Computed values

* anti-CdCl2-type cesium oxide: PBEsol computed minimum direct energy gap 1.491 eV; vs measured: smallest direct gap 2.2 eV (powder, 4.2 K, optical absorption)
* Sn2Ge2S4TeSe3, sheet: PBEsol (remark: doubtful: the k-mesh, or the interpolation on it, may be too coarse) minimum first-shell coordination distance d_min of Ge 2.473 Å
* ScN (P63/mmc), +1.12% shear strain between [0001] and [1-100]: PET-MAD-S 1.6 (machine-learned potential) total energy per atom referenced to zero strain 0.791 meV atom⁻¹, stress in shear 1.627 GPa
* LiLaHfTiO6 (F-43m), at 5 GPa: r²SCAN atomic volume 12.2 Å3/atom
* GaAlS3 (Cc): GW (G₀W₀@PBE) computed minimum direct energy gap 3.676 eV
* Zr2TaMoC4 (C2/m): PET-OMat-S (machine-learned potential) atomic volume 11.8 Å3/atom
* InCuO (Cmme): r2SCAN+D3(BJ) density of states within about 0.4 eV of the Fermi energy 0.157 states/eV per atom
* Cs2AgBiIBr5 (I4mm), at 6 GPa: SCAN electron effective mass m* 0.26 m_e
* ordered In0.5Sc0.5N (P3m1), at 9 GPa: PBEsol relative volume change -10.37 %
* YGaN2 (I4_1/amd): PBEsol orientationally averaged effective hole mass (harmonic average) 0.525 m_e
* La2ScTiO6 (I4/m): HSE06+D3(BJ)-ATM magnetic moment per atom 0.10 μB per atom
* Cu2ScGaO4 (P-3m1): PBE a 3.131 Å, c-axis lattice parameter 11.51 Å, theoretical density 5.196 g/cc, mean nearest-neighbour (NN) spacing 1.908 Å